Computed values

[hybrid DFT (HSE06)] K2NaTiF6 (Fm-3m): computed min. direct gap = 3.30 eV
[DFT-PBE] AuUS (#129): magnetic moment = 1.0 μ_B/atom
[hybrid DFT (HSE06)] TaBO4 (#59): computed band-gap energy = 4.7 eV
[r2SCAN+U] WF3 (Pm-3m): density = 5.67 g cm⁻³
[r2SCAN+U] Cr3V3O10 (P-1): maximum local magnetic moment = 2.46 μB, spontaneous magnetization = 0.94 T, lowest energy among non-FM spin configurations, referenced to FM = 2 meV per magnetic atom
[PBE linear response, Monte Carlo] AgMnTe2 (I-42d), transition: Curie: linear-response Curie temperature TC = 387 K
[hybrid DFT (HSE06)] BiZnO2Cl (#99): computed min. direct gap = 4.16 eV
[DFT (r2SCAN)] Lu2Y2AgAu3 (#115): incompressibility = 95 GPa
[DFT (r2SCAN)] hexagonal La2O3: incompressibility = 122 GPa; vs lab value: bulk modulus 113 GPa (powder, high-pressure equation of state)
[DFT (r2SCAN)] MgBeSi (P63/mmc): volume per atom = 15 Å^3/atom
[r2SCAN+D4] N3S3Cl3 (#11): computed band-gap energy = 2.6 eV
[DFT (r2SCAN)] NaSnSb (R-3m): ΔEf = -0.3 eV atom⁻¹